Simulation summary

HSE06 gives tetragonal Au1 Cu1 Pd6 (P4/mmm) (ε_[001] = -2.4%, uniaxial) (remark: doubtful) a N(E) within ~0.2 eV of EF of 0.753 states/eV per atom.
HSE06 gives orthorhombic Cl1 Ga2 I1 S2 (Pmm2) a theoretical band-gap energy of 1.4 eV.
MN12-SX gives monoclinic Be1 Cd1 Hg1 Te3 (Cm) a theoretical band-gap energy of 1.5 eV.
rMS-RPBEl gives orthorhombic Ga1 In1 N5 Sc3 (Imm2) a theoretical band-gap energy of 1.3 eV.
r²SCAN gives La9Co2Sn3 (P-3m1) an atomic volume of 30 Å³ per atom.
r²SCAN gives hexagonal N4 Ru1 Ti2 Zr1 (P-6m2) (pressure: 3 GPa) an atomic volume of 10 Å³ per atom.
r2SCAN+D3(BJ) gives trigonal B1 C1 Mg4 (P-3m1) (P-3m1 chemical order, 100% hetero-pairs) (remark: doubtful: it includes the strain energy of another functional's geometry) an energy relative to the ordered P3m1 structure of -0.055 meV/atom.
optB86b-vdW predicts that trigonal As1 Lu2 Te1 (P-3m1) has a N(E) within ~0.4 eV of EF of 0.382 states/eV per atom.
r2SCAN+rVV10 predicts that tetragonal Al2 Mo1 Rh1 Ru2 (P4mm) has a N(E) within ~0.2 eV of EF of 0.533 states/eV per atom.
BLYP gives triclinic Mg4 S1 Se4 Zn1 (P1) (ε_[001] = -3%, uniaxial) a harmonic mean of the directional hole effective masses of 0.540 m_e.
PBEsol predicts that triclinic N4 S3 Se1 Sr10 (P1) (under biaxial strain of -2% in the (010) plane) has an average electron effective mass of 0.28 m_e.
PBEsol+DMFT gives gamma′-TaCo3 (ε_[111] = +1.5%, uniaxial) a long-time d-shell moment in the paramagnet (maximum over sites) of 0.227 μ_B, a largest instantaneous d-shell magnetic moment of 1.442 μ_B and a QP mass enhancement of 1.494.
SCAN0 predicts that monoclinic C26H16O2 (P2_1/c) (pressure: 0.5 GPa) has a theoretical band-gap energy of 3.3 eV.
r²SCAN gives LaTeO (Cmce) a theoretical band-gap energy of 0.0 eV.
r2SCAN-L predicts that orthorhombic Co2 Ga1 Sn1 Zn2 (Amm2) has a N(E) within ~0.2 eV of EF of 0.545 states/eV per atom.
SevenNet-l3i5 (machine-learned potential) predicts that UAgSi (P63/mmc) has a lowest ω_opt(Γ) (< 0 if imaginary) of 28.95 cm⁻¹.
HSE06 gives cubic Cs2 F6 Si1 (Fm-3m) (under biaxial strain of +2% in the (111) plane) an atomic volume of 21 Å³ per atom. When unstrained Cs2 F6 Si1 (Fm-3m) is measured, the volume is 19.52 Å³/atom (diffraction).
HSE06 gives rhombohedral Ge3 S4 Zn1 (R-3m) an atomic volume of 19 Å³ per atom.
PET-OMat-S (machine-learned potential) predicts that tetragonal Cs2 Mg1 P2 Pb1 (P-4m2) has an isotropic shear modulus μ (Hill approximation) of 5.93 GPa, a Young's modulus (Voigt–Reuss–Hill average) of 15.98 GPa, a C11 of 30.56 GPa, a C12 of 27.94 GPa, a C13 of 10.86 GPa and a C33 of 16.62 GPa.
optB88-vdW predicts that orthorhombic La2 O6 W1 (Pmn2_1) (under biaxial strain of -2.25% in the (001) plane) has an atomic volume of 15 Å³ per atom. As measured, unstrained La2 O6 W1 (Pmn21) has a volume of 15.04 Å³/atom (298 K, diffraction).
HSE06 predicts that orthorhombic Bi1 Pb1 Pd6 (Cmmm) (ordered, space group Cmmm) (remark: doubtful: it includes the strain energy of another functional's geometry) has a formation energy of -0.5 eV per atom.
HSE06 gives cubic F3 Sr1 Tl1 (Pm-3m) (remark: doubtful: two programs disagree under PBEsol) a density ρ of 5.409 g/cm3, a ⟨dNN⟩ of 2.571 Å, a cell parameter a of 4.750 Å and an average Sr-site bond length (6 nearest neighbors) of 2.375 Å.
vdW-DF-cx gives alpha-PbO (P4/nmm) (shear strain of +6.75% between the [100] and [001] directions) a ΔE vs. the undeformed cell of 4.998 meV/atom and a tangential stress of 1.177 GPa.
LDA gives trigonal Al3 Hf2 Mn4 (P-3m1) (ferromagnetic order) a magnetization M of 0.3 μ_B/atom.
PBEsol gives monoclinic Fr4 Mg2 Se3 Te1 (Cm) an atomic volume of 40 Å³ per atom.
PBE0 predicts that monoclinic Pd1 Se4 Sn1 (C2/m) (P-1 starting geometry) (remark: doubtful: it includes the strain energy of another functional's geometry) has a ΔE (vs. C2/m phase) of 0.02 meV/atom.
PBEsol+DMFT gives tetragonal As3 Ir1 La2 Rh4 (P-4m2) a long-time d-shell moment in the paramagnet (maximum over sites) of 0.160 μ_B, a largest instantaneous d-shell magnetic moment of 1.231 μ_B and a QP mass enhancement of 1.110.
PBEsol predicts that orthorhombic Ga1 Gd4 Hg2 Pt1 (Pmmm) (ε_[010] = -1.5%, uniaxial) has a magnetization M of 3.6 μ_B/atom.
LDA predicts that monoclinic Ga2 S1 Te2 (C2/m) (shear strain of +2.4% between the [001] and [010] directions) has an average electron effective mass of 0.28 m_e.
r²SCAN predicts that monoclinic Ag1 Cr3 Se8 (C2/m) has a magnetization M of 0.3 μ_B/atom.
LAK gives orthorhombic Se2 Si1 (Ibam) (pressure: 2 GPa) a 50th-percentile optical transition energy of 6.807 eV.
HSE06@PBE predicts that cubic CsPbBr3 (Pm-3m) has a theoretical band-gap energy of 1.9 eV.